{"compound": "beta-trisilicon tetranitride", "method": "GGA-PBEsol", "lowest Γ-point phonon frequency excluding acoustic modes (imaginary reported as negative) [cm⁻¹]": 174.5, "average high-frequency dielectric constant": 4.307, "experiment": "electronic permittivity 4"}
{"compound": "orthorhombic Ca3AsSb", "space_group": "#25", "method": "LAK", "lowest Γ-point phonon frequency excluding acoustic modes (imaginary reported as negative) [cm⁻¹]": 78.18}